Simulation summary

Compound & Space group & Case & experiment & Functional & Remark & Result \\
\hline
dysprosium gallium garnet (Dy3Ga5O12) & - & - & - & revPBE+D3 & of the electrons alone, at long wavelengths & optical refractive index 2.04; Δn 0.000 \\
BaFe12O19 & P63/mmc & - & ordered moment 4.27 μB (single crystal, for Fe, 4 K, single-crystal neutron diffraction) & PBE+U & - & spin magnetic moment μS on the iron atom 3.86 μB; spin magnetic moment μS on the oxygen atom 0.38 μB \\
delafossite CuAlO2 & R-3m & based on the r2SCAN crystal structure & - & r2SCAN with independent particles and HSE06's gap, at 589 nm & - & optical refractive index 2.24; Δn 0.367 \\
Rh2O3 & R-3c & - & band gap 1.4 eV (I) & B3LYP & - & theoretical band gap 2.8 eV \\
rock-salt NaBr & Fm-3m & - & formation enthalpy -86.73 kcal/mol (291 K) & RPBE & - & formation energy from the elements -1.6 eV atom⁻¹ \\
NdGaO3 & Pnma & - & - & PBE & - & formation energy from the elements -2.6 eV atom⁻¹ \\
brannerite-type MgV2O6 & - & - & formation enthalpy -526.19 kcal/mol, or -2.5353 eV/atom (298 K) & BEEF-vdW, with its ensemble's spread & - & formation energy from the elements -2.5 eV atom⁻¹ \\
orthorhombic CuGeO3 & Pmma & structure relaxed with r2SCAN+D3 & - & HSE06 & on the structure from r²SCAN+D3, of the electrons alone, at long wavelengths & optical refractive index 1.86; Δn 0.151 \\